{"compound": "ordered Ge0.5Si2.5N4", "space_group": "F-43m", "system": "-0.8% strain applied along the [111] axis", "method": "PBEsol", "calculated band-gap energy [eV]": 3.33}
{"compound": "RhPt", "space_group": "I4_1/amd", "method": "HSE06", "calculated band-gap energy [eV]": 0.00}
{"compound": "Na3TeF", "space_group": "Pm-3m", "system": "external pressure of 6 GPa", "method": "QSGW", "calculated band-gap energy [eV]": 5.68}
{"compound": "KNaAsH", "space_group": "P3m1", "method": "HSE06", "calculated band-gap energy [eV]": 1.41}
{"compound": "ordered Mg0.5Cd0.5Se", "space_group": "Pmc2_1", "method": "DD-RSH-CAM", "calculated band-gap energy [eV]": 3.19}
{"compound": "Ca4Cd4SiGe3", "space_group": "I4mm", "method": "BEEF-vdW", "calculated band-gap energy [eV]": 0.00}
{"compound": "In3Ga2As4Sb", "space_group": "R3m", "system": "-1% biaxial strain in the (0001) plane", "method": "HSE06", "calculated band-gap energy [eV]": 0.00}
{"compound": "ordered Cd0.25Zn0.75Se", "space_group": "P-4m2", "system": "(110) in-plane biaxial strain of -0.75%", "experiment": "Cd0.25Zn0.75Se (alloy, F-43m): band gap = 2.46 eV (film, 15 K, photoluminescence)", "method": "DD-r²SCANH", "calculated band-gap energy [eV]": 2.37}